DFT (LDA) predicts that a (010) slab of ZnCd2STe2 (Cm, No. 8) (6.6 Å thin film) has an ionization potential of 5.73 eV.

DFT (LDA) predicts that a two-dimensional crystal of SnSSe (P21/m, No. 11) (2-layer) has an ionization potential of 6.32 eV.

DFT-r2SCAN predicts that a (11-20) slab of ordered Ga0.4Al0.6Sb (Cm, No. 8) (6.5 Å thin film) has an ionization potential of 5.01 eV.

DFT-PBE gives a (001) slab of zirconium disulfide (P21/c, No. 14) (6.2 Å thin film) an ionization potential of 6.35 eV. In experiments on ZrS2 (P-3m1), the ionisation energy is 6.9 eV (single crystal, (001) face, photoemission threshold).

optB88-vdW gives a (11-20) slab of ordered Sn0.25Si0.25Ge0.5 (R3m, No. 160) (4.1 Å layer with hydrogen surface passivation) an ionization potential of 4.86 eV.

PBE+D3(BJ) predicts that a two-dimensional crystal of WSSe (R3m, No. 160) (3-layer) (remark: doubtful) has an ionization potential of 5.60 eV.

PBE+D3(BJ) predicts that a sheet of ZnGa2S4 (R-3m) (1 layer) has an ionization potential of 5.27 eV.

HSE06@PBE predicts that a (11-20) slab of ordered Ga0.5Al0.5P (R3m, No. 160) (7.8 Å thin film) has an ionization potential of 6.01 eV.

DFT-r2SCAN predicts that a (110) slab of 3C-silicon carbide (12.3 Å layer with hydrogen surface passivation) has an ionization potential of 5.29 eV.

PBEsol+D3(BJ) predicts that a neutral Te vacancy (site 1 of 3) in a sheet of Sb4SeTe5 (20-atom cell) (remark: doubtful) has an ionization potential of 4.62 eV.

DFT-PBEsol predicts that the (10-10) surface of PbCa2F6 (P-3m1) (10.3 Å film) has an ionization potential of 6.69 eV.

DFT-PBEsol predicts that the (010) surface of Ta2O5 (Cmmm) (6.6 Å film) has an ionization potential of 5.66 eV.